Calculated properties

In5P4As (Imm2) | HSE06@PBE | theoretical Eg (direct): 0.826 eV
Ge3Sn (P-3m1), -0.8% biaxial strain in the (0001) plane | GFN1-xTB (tight binding) | lowest ω_opt(Γ) (< 0 if imaginary): 26.66 cm^-1
rutile-type SiO2, uniaxially strained by +2.4% along [110] | LDA | volume per atom: 7.8 A^3/atom [expt.: unstrained SiO2 (P42/mnm): volume = 7.75 Å³/atom (diffraction)]
VIrSi (F-43m) | HSE06 | theoretical energy gap: 1.08 eV
Ba2RuVO6 (P4/mmm) | MACE-MPA-0 (machine-learned potential) | volume per atom: 13.2 A^3/atom
Cu2InGaO4 (P-3m1) | PBE0 | theoretical Eg (direct): 3.220 eV
AuAg2Cu3 (Fmm2) | PBE | enthalpy of formation: 0.29 eV atom⁻¹
CsTlFBr (P4mm) | PET-MAD-S 1.6 (machine-learned potential) | enthalpy of formation: -1.94 eV atom⁻¹
TiTaRuCo (P4mm) | PBEsol | net spin moment: 0.33 μ_B/atom
Si5Ge3 (P-43m), (110) plane strained biaxially by -3% | GFN1-xTB (tight binding) | volume per atom: 22.0 A^3/atom
CaH2O2 (P-3m1), +1.5% biaxial strain in the (0001) plane, other dimensions held | PBE+D3(BJ) | direction-averaged hole mass mh (harmonic mean): 1.283 m_e | ΔE vs. the undeformed cell: 1.516 meV atom⁻¹ | direction-averaged in-plane stress σip (positive for tension): 1.992 GPa
Zn2SSe (P3m1), -1.5% uniaxial strain along [0001] | Stillinger-Weber (force field) | ΔE vs. the undeformed cell: 1.679 meV atom⁻¹ | σ (uniaxial, tension positive): -1.671 GPa
Si2GeP4 (P2_1/m) | r2SCAN | volume per atom: 22.1 A^3/atom
ZrTi2N3 (P-3m1), 7.5 GPa | LDA (remark: without LO-TO splitting) | highest optical phonon frequency at Γ: 633 cm^-1
GeInSbTe4, 2D sheet, in the GeBiSbTe4 lattice | r2SCAN | theoretical Eg (direct): 0.905 eV
Pb6PAs3 (R-3m) | PBEsol | lowest ω_opt(Γ) (< 0 if imaginary): 17.95 cm^-1
In2GaAl3P6 (P-4m2), -1% biaxial strain in the (110) plane | r2SCAN | direction-averaged hole mass mh (harmonic mean): 0.289 m_e | ΔE vs. the undeformed cell: 1.738 meV atom⁻¹ | direction-averaged in-plane stress σip (positive for tension): -1.273 GPa
KAlMo2O8 (P-3m1), 1.5 GPa | PBEsol | lowest ω_opt(Γ) (< 0 if imaginary): -35.19 cm^-1 | ⟨ε∞⟩: 3.191 | static refractive index n(0) averaged over directions: 1.786 | birefringence (ne − no): -0.045
LaPdGa2 (Cmmm), uniaxially strained by -1% along [001] | MACE-MPA-0 (machine-learned potential) | volume per atom: 21.6 A^3/atom
AgCl (F-43m) | rev-vdW-DF2 | compression modulus: 34 GPa [expt.: AgCl (Fm-3m): bulk modulus = 44.1 GPa]
Tl4AsF (R-3m) | SevenNet-0 (machine-learned potential) | C11: 26.88 GPa | C12: 19.51 GPa | C13: 12.88 GPa | C33: 24.44 GPa | C44: 0.95 GPa
W2MoN3 (P-6m2), -3% uniaxial strain along [1-100], other dimensions held | PBEsol | mean distance to the closest neighbouring atom: 2.134 angstrom | shortest Mo nearest-neighbour distance: 2.180 angstrom | longest Mo bond length in the first coordination shell: 2.200 angstrom
Al4AsSb3 (R3m) | LDA | lowest ω_opt(Γ) (< 0 if imaginary): 28.85 cm^-1
SnZnO2 (P-6m2) | PBE | enthalpy of formation: -0.91 eV atom⁻¹
HfTaAl2 (P3m1) | PBE | density: 9.292 g/cm3 | mean distance to the closest neighbouring atom: 2.869 angstrom | lattice parameter along the a axis: 3.004 angstrom | lattice constant c: 28.36 angstrom | mean Hf-site bond distance (CN = 12): 3.054 angstrom
Pt3TeS2Se3, 2D sheet | PBE0@PBE | electron affinity (EA): 3.88 eV
CuAu-ordered GaAlAs2 (P-4m2), -1.5% biaxial strain in the (001) plane | PBEsol+D3 (remark: doubtful) | conduction-band effective mass: 0.06 m_e
fluorite-type CoSi2 (Fm-3m) | SCAN (remark: without LO-TO splitting) | highest optical phonon frequency at Γ: 349 cm^-1
beta-Si3N4, 5 GPa | PBEsol | relative change in volume ΔV/V0: -1.967 %
Pt4PdNi3Si8 (Pm) | PBE (remark: doubtful: it includes the strain energy of another functional's geometry) | enthalpy of formation: -0.54 eV atom⁻¹
tetragonal PbTiO3, (001) plane strained biaxially by +1.6% | PBEsol (remark: doubtful) | ε(0): 312.2 [expt.: unstrained PbTiO3 (perovskite, P4mm): static permittivity = 200 (approximate value)]
ZrNbMo2Si4 (Pmmm) | PBEsol | volume per atom: 15.3 A^3/atom